Ba2ZnH6 (P-3m1) was studied in revTPSS, where its theoretical E_g^dir equals 2.111 eV.
Measurements on ZnTiO3 (R-3) find a band gap of 3.1 eV. LN-type zinc metatitanate was studied in DD-RSH-CAM, where its theoretical E_g^dir equals 5.922 eV.
Within DFT-HSE06, InBNP (R3m) (at 5 GPa) is found to have a theoretical E_g^dir of 1.025 eV.
Within PBEsol+D3, Tl2RbKO2 (Cm) (biaxial ε_∥ = -0.8%, (010) plane) is found to have a theoretical E_g^dir of 1.663 eV.
SbS2 (C2/m) was studied in HSE06+D3(BJ), where its theoretical E_g^dir equals 1.082 eV.
Experimentally, GeSe2 (P21/c) has a band gap of 2.5 eV (crystalline). cristobalite-like germanium diselenide (I-42d) was studied in r2SCAN0, where its theoretical E_g^dir equals 3.498 eV.
Within DFT-PBEsol, PtHf2S4Se2 (C2/m) is found to have a theoretical E_g^dir of 0.975 eV.
La4S2TeSeH4 (C2/m) (biaxial ε_∥ = +0.75%, (010) plane) was studied in DFT-PBEsol, where its theoretical E_g^dir equals 1.885 eV.
Within DFT-HSE06, InLiCs2I4 (P2/m) is found to have a theoretical E_g^dir of 3.514 eV.
Within evGW0@PBEsol, GaCdAsS (R3m) is found to have a theoretical E_g^dir of 1.414 eV.
In2GaAlP4 (Cm) (-1.2% biaxial strain in the (100) plane) was studied in GW (G₀W₀@HSE06), where its theoretical E_g^dir equals 2.222 eV.
Within DFT-r2SCAN, K2CsBr3 (Immm) (at a pressure of 2 GPa) is found to have a theoretical E_g^dir of 5.150 eV.
In2MgGeN4 (I-42m) (biaxial ε_∥ = -1%, (100) plane) was studied in DFT-HSE06, where its theoretical E_g^dir equals 1.998 eV, its strain energy equals 1.712 meV per atom and its half-trace of the in-plane stress tensor (compression negative) equals -2.054 GPa.
HfSSe (P3m1) (-4.5% (0001) biaxial strain, out-of-plane dimension fixed) was studied in DFT (LDA) (remark: doubtful: the gap is so narrow that the bands may be crossed or inverted), where its theoretical E_g^dir equals 1.150 eV.
Measurements on ZnMgO2 (alloy, P63mc) find a band gap of 4.5 eV (film). Within evGW0@r2SCAN, ZnMgO2 (P4/mmm) (-0.5% uniaxial deformation along [110]) is found to have a theoretical E_g^dir of 5.357 eV.
Within DFT-PBEsol, BiCdRbF6 (P312) is found to have a theoretical E_g^dir of 4.716 eV.
Within MS2, AlIrTiMg (F-43m) is found to have a theoretical E_g^dir of 1.277 eV.
TiAg2Cs2S4 (C222) was studied in DFT-HSE06, where its theoretical E_g^dir equals 3.118 eV, its directional harmonic mean hole mass ⟨1/m_h*⟩⁻¹ equals 0.809 mₑ, its G_VRH equals 11.40 GPa, its aggregate Young's modulus Y (VRH) equals 29.26 GPa, its Poisson's ratio from the Hill-averaged bulk and shear moduli equals 0.283 and its longitudinal sound velocity v_l (polycrystalline) equals 2.996 km/s.
Within DFT-PBEsol, BaMgOPo (P63mc) is found to have a theoretical E_g^dir of 1.724 eV.
Within LDA (VWN), W2S3Te (Pm) is found to have a theoretical E_g^dir of 1.433 eV.
Au3Na2CsBr6 (C2/m) was studied in MS-B86bl, where its theoretical E_g^dir equals 3.365 eV.
Within DFT-HSE06, KFrCl2 (R-3m) is found to have a theoretical E_g^dir of 5.795 eV.
Within PBE0, InLuKCsCl6 (R3) is found to have a theoretical E_g^dir of 5.130 eV.
Janus SnSSe (+1% uniaxial deformation along [11-20]) was studied in DFT (LDA), where its theoretical E_g^dir equals 0.998 eV.